Calculations on SrCa2TeSe2 in Cm with mBEEF (remark: doubtful: it includes the strain energy of another functional's geometry) yield a formation energy from the elements of -2.08 eV atom⁻¹. Calculations on ScPt2Al3 in P6/mmm with PET-OMAD-S (machine-learned potential) yield a formation energy from the elements of -0.90 eV atom⁻¹. With SCAN+rVV10, we obtain for LaPtIrP2 in I-4m2 a formation energy from the elements of -0.96 eV atom⁻¹. Calculations on 211 MAX phase vanadium aluminum carbide with DFT-r2SCAN yield a formation energy from the elements of -0.62 eV atom⁻¹. Experimentally, it has a formation enthalpy of -188 kJ/mol (give or take 0.037, at 298 K, from a reaction's equilibrium temperature). Calculations on Sc5AlN6 in Pmmm with SevenNet-0 (machine-learned potential) yield a formation energy from the elements of -1.80 eV atom⁻¹. Calculations on Ag4Au2TaNbSe7S in Pm with DFT-r2SCAN yield a formation energy from the elements of -0.47 eV atom⁻¹. Calculations on Be2Mg2Se3Te in R3m with PET-MAD-S 1.6 (machine-learned potential) yield a formation energy from the elements of -0.96 eV atom⁻¹. Calculations on TaTiC in Cm with PET-OMat-S (machine-learned potential) yield a formation energy from the elements of -0.63 eV atom⁻¹. Calculations on Fe5NiGa2 in I4/mmm with DFT-PBEsol yield a formation energy from the elements of -0.15 eV atom⁻¹. Calculations on Ba2Sr2Mg4SiGe3 in I4mm with DFT-HSE06 yield a formation energy from the elements of -0.56 eV atom⁻¹. With AM05, we obtain for strontium scandate in P21/m a formation energy from the elements of -3.53 eV atom⁻¹. Calculations on MgZrRuRh in P4mm with TM yield a formation energy from the elements of -0.52 eV atom⁻¹.